{"formula": "GaAlBi₂", "sg": "I4̄2d", "xc": "r2SCAN+rVV10", "volume [Å³/atom]": 32}
{"formula": "BaCaF₄", "sg": "Cmc2₁", "xc": "DFT (r2SCAN)", "volume [Å³/atom]": 18}
{"formula": "Th₃N₄", "sg": "R3̄m", "xc": "r2SCANh", "volume [Å³/atom]": 17, "measured": "volume 16.94 Å³/atom (diffraction)"}
{"formula": "FeCu₃Al₆", "sg": "P3m1", "xc": "DFT (r2SCAN)", "volume [Å³/atom]": 14}
{"formula": "La₂Rh₂Au", "sg": "Cmmm", "xc": "DFT (r2SCAN)", "volume [Å³/atom]": 23}
{"formula": "RbSrBr₃", "sg": "Cmcm", "xc": "DFT (r2SCAN)", "volume [Å³/atom]": 37}
{"formula": "Co₇Pd", "sg": "P6̄m2", "xc": "DFT (r2SCAN)", "volume [Å³/atom]": 11}
{"formula": "La3VO6", "sg": "Cmc21", "xc": "r2SCAN+U", "volume [Å³/atom]": 16}
{"formula": "CaAl2O4", "sg": "P6322", "xc": "DFT (r2SCAN)", "volume [Å³/atom]": 13, "measured": "CaAl2O4 (P21/c): volume 12.73 Å³/atom (diffraction)"}
{"formula": "Co₂Al₃", "sg": "P3̄m1", "xc": "DFT (r2SCAN)", "volume [Å³/atom]": 13}
{"formula": "MgZr(PO₄)₂·4H₂O", "sg": "P1̄", "xc": "r2SCAN+rVV10", "volume [Å³/atom]": 10, "measured": "volume 9.85 Å³/atom (diffraction)"}
{"formula": "Ga₃AlSb₄", "sg": "P4̄3m", "xc": "r2SCAN+rVV10", "volume [Å³/atom]": 29}
{"formula": "zinc-blende GaBi", "sg": "F4̄3m", "xc": "r2SCAN+rVV10", "volume [Å³/atom]": 32}
{"formula": "TlCu₂TaS₄", "sg": "Ama2", "xc": "r2SCANh", "volume [Å³/atom]": 24, "measured": "volume 23.07 Å³/atom (diffraction)"}
{"formula": "Sr₃RuO₆", "sg": "P2₁/c", "xc": "DFT (r2SCAN)", "volume [Å³/atom]": 15}
{"formula": "AlGeP", "sg": "P3m1", "xc": "DFT (r2SCAN)", "volume [Å³/atom]": 21}
{"formula": "M-type ErTaO₄", "xc": "DFT (r2SCAN)", "volume [Å³/atom]": 12, "measured": "ErTaO4 (P2/c): volume 12.17 Å³/atom (diffraction)"}
{"formula": "PdSe₂I", "sg": "Pmma", "xc": "optB86b-vdW", "volume [Å³/atom]": 25}
{"formula": "Ge₂TeSe", "sg": "Pm", "xc": "r2SCAN+rVV10", "volume [Å³/atom]": 25}
{"formula": "Ba4OCl6", "sg": "P63mc", "xc": "DFT (r2SCAN)", "volume [Å³/atom]": 30, "measured": "volume 29.31 Å³/atom (diffraction)"}
{"formula": "Zr₂CuSb₃", "sg": "P4̄m2", "xc": "DFT (r2SCAN)", "volume [Å³/atom]": 22, "measured": "volume 22.51 Å³/atom (diffraction)"}
{"formula": "Li₂Mg₃Si₂", "sg": "R3m", "xc": "DFT (r2SCAN)", "volume [Å³/atom]": 18}
{"formula": "K₂PdF₅", "sg": "P4/mmm", "xc": "r2SCAN+rVV10", "volume [Å³/atom]": 17}
{"formula": "Mn₇(HPO₄)₄(PO₄)₂", "sg": "P1̄", "xc": "r2SCAN+U", "volume [Å³/atom]": 11, "measured": "volume 11.02 Å³/atom (298 K, diffraction)"}
{"formula": "BaLaSn", "sg": "I4/mmm", "xc": "DFT (r2SCAN)", "volume [Å³/atom]": 40}
{"formula": "cubic perovskite SrFeO3", "sg": "Pm-3m", "xc": "hybrid DFT (HSE06)", "volume [Å³/atom]": 11}
{"formula": "InV₂O₆", "sg": "Cm", "xc": "hybrid DFT (HSE06)", "volume [Å³/atom]": 14}
{"formula": "Fe₁₉Si₁₂O₄₈", "sg": "P1̄", "xc": "r2SCAN+U+rVV10", "volume [Å³/atom]": 11}
{"formula": "Ba₈Mn₈O₂₁", "sg": "Pm", "xc": "hybrid DFT (HSE06)", "volume [Å³/atom]": 14}
{"formula": "Fe₃Al₃Ge₂", "sg": "P1̄", "xc": "DFT (r2SCAN)", "volume [Å³/atom]": 14}
{"formula": "In₂SbP", "sg": "I4̄2d", "xc": "hybrid DFT (HSE06)", "volume [Å³/atom]": 30}
{"formula": "MgV₃O₇", "sg": "Pnma", "xc": "r2SCAN+U", "volume [Å³/atom]": 12}